| compound | space group | system | method | remark | result | measured |
|---|---|---|---|---|---|---|
| BaBiBS<sub>4</sub> | C2/m | - | DFT (r2SCAN) | - | formation energy -1.11 eV per atom | - |
| YCdGa | P-6m2 | - | DFT (r2SCAN) | the magnetic order is undecided | net magnetic moment 0.04 μB per atom | - |
| CdCuNNi2 | P4/mmm | - | isotropic Eliashberg theory in PBEsol | - | superconducting temperature by isotropic Eliashberg theory 0.0 K | - |
| K2Zn2AlAs3 | P3m1 | - | DFT (r2SCAN) | - | energy above competing phases -3 meV/atom | - |
| CrSI | Pmmn | - | r2SCAN+rVV10, averaged at 300 K | - | mean hole mass 1.52 mₑ | - |
| Rb(AsF<sub>3</sub>)(BF<sub>4</sub>) | P2<sub>1</sub>3 | - | DFT (r2SCAN) | - | formation energy -2.84 eV per atom | - |
| AcSb<sub>2</sub>O<sub>4</sub>I | Amm2 | - | r2SCAN+rVV10 | - | formation energy -2.02 eV per atom | - |
| YHO | Pnma | - | r2SCAN+D4 | - | volume 12.4 Å³ per atom | - |
| NH<sub>4</sub>BI<sub>4</sub> | I4<sub>1</sub>/a | - | DFT (r2SCAN) | - | net magnetic moment 0.00 μB per atom | - |
| TiPN<sub>3</sub> | C2/c | NM calculation | DFT (r2SCAN) | - | volume 10.5 Å³ per atom | - |
| KNbO<sub>3</sub> | Pm-3m | - | DFT (r2SCAN) | - | formation energy -2.77 eV per atom | KNbO3 (orthorhombic perovskite, Amm2): formation enthalpy -1336 kJ/mol (powder, 298 K, oxide melt solution calorimetry with thermochemical cycle) |
| LaPtP | P6<sub>3</sub>/mmc | - | phonons alone in r2SCAN, at 300 K | - | mean free path of electrons at 300 K in r2SCAN 7.9 nm | - |
| Ruddlesden–Popper NaSmTiO<sub>4</sub> | P4/nmm | - | DFT (r2SCAN) | - | volume 12.7 Å³ per atom | - |
| alpha′-Ag<sub>3</sub>In | - | - | DFT (r2SCAN) | - | volume 18.3 Å³ per atom | volume 17.79 Å³/atom (diffraction) |
| NaNbS6 | Cc | - | DFT (r2SCAN) | - | net magnetic moment 0.00 μB per atom | - |
| La<sub>2</sub>ZnSnO<sub>6</sub> | R-3 | - | DD-r2SCANH with spin-orbit coupling | - | excess of the least direct gap over the band gap by DD-r2SCANH 0.00 eV | - |
| PrRuGe | P4/nmm | - | DFT (r2SCAN) | - | volume 21.5 Å³ per atom | - |
| Cu<sub>2</sub>PtBr<sub>6</sub> | P-31m | - | r2SCAN+rVV10 | - | hole mass in the heaviest direction 1.49 mₑ; holes' distance to the next band at their edge 0.32 eV; electrons' least distance to the next band, among the states near their edge 0.00 eV; holes' least distance to the next band, among the states near their edge 0.19 eV; greatest mass of either carrier in any direction 1.49 mₑ; greater of the two carriers' density-of-states masses 2.00 mₑ | - |
| (HF)(NF<sub>3</sub>) | Cmc2<sub>1</sub> | - | r2SCAN+D3 | - | formation energy -0.91 eV per atom | - |
| C15 ZrV<sub>2</sub> | - | - | DFT (r2SCAN) | - | mean absorption of a small sphere in water from 400 to 700 nm 11.3 μm² per μm³ | - |
| A15 Ta3Si | Pm-3n | - | r2SCAN+rVV10 | - | field gradient Vzz at Ta 14.35 10²¹ V/m²; asymmetry η of the gradient at Ta 0.00; frequency of ¹⁸¹Ta's highest NQR line 235.63 MHz; quadrupole coupling of ¹⁸¹Ta 1099.61 MHz | - |
| Yb<sub>2</sub>Bi | P6<sub>3</sub>/mmc | - | DFT (r2SCAN) | - | density 10.37 g/cm³; energy above competing phases 147 meV/atom; cohesive energy 2.81 eV/atom; states at Fermi level 0.70 per eV per atom | - |
| Tl<sub>4</sub>ZnBr<sub>2</sub>Cl<sub>4</sub> | Pmn2<sub>1</sub> | - | hybrid DFT (HSE06) | - | theoretical band gap 3.29 eV | - |
| glaserite-type K<sub>3</sub>ScV<sub>2</sub>O<sub>8</sub> | - | - | hybrid DFT (HSE06) | - | theoretical band gap 4.71 eV | - |
| Cs<sub>3</sub>HgH<sub>4</sub>F | I4/mcm | - | r2SCAN+rVV10 | - | formation energy -0.83 eV per atom | - |
| CaIn<sub>2</sub>Te | I4/mmm | - | r2SCAN+rVV10 | - | share of sunlight that a flat surface absorbs 35 %; plasmonic quality −ε1/ε2 at 633 nm 0.84; reflectance at 633 nm 61 %; transmittance of daylight through a film 10 nm thick 61 %; contrast of the reflectance between polarisations at 633 nm 51 points | - |
| CaW<sub>2</sub>O<sub>6</sub> | R32 | - | DFT (r2SCAN) | - | volume 12.6 Å³ per atom | - |
| TiO<sub>2</sub> | Cmmm | - | DFT (r2SCAN) | - | electronic permittivity 5.54; lowest optical vibration -17 cm⁻¹; highest vibration at Γ, with the longitudinal shift 896 cm⁻¹; largest principal refractive index 2.62; largest principal Born charge of Ti 8.02 e | TiO2 (rutile, P42/mnm): electronic permittivity 7 |
| SiB<sub>3</sub>N<sub>3</sub>H<sub>4</sub> | Cm | - | hybrid DFT (HSE06) | - | theoretical least direct gap 5.94 eV | - |
| NaYTl2 | Fm-3m | - | DFT (r2SCAN) | - | net magnetic moment 0.00 μB per atom | - |
| LiNiH3 | Pm-3m | - | DFT (r2SCAN) | - | phonon-limited resistivity at 300 K along the best direction in r2SCAN 3.60 μΩ cm; ratio of the highest to the lowest resistivity by direction in r2SCAN 1; phonon-limited resistivity at 77 K by Ziman's formula 0.12 μΩ cm; rise of the phonon-limited resistivity with temperature at 300 K in r2SCAN 0.67 % per K; Drude lifetime of the electrons at 300 K in r2SCAN 34.6 fs; plasma energy in r2SCAN 6.27 eV | - |
| AgHoTe<sub>2</sub> | P-42<sub>1</sub>m | - | DFT (r2SCAN) | - | holes' deformation potential 1.8 eV; mobility of holes at 300 K by AMSET along the second-best axis 85 cm²/(V s) | - |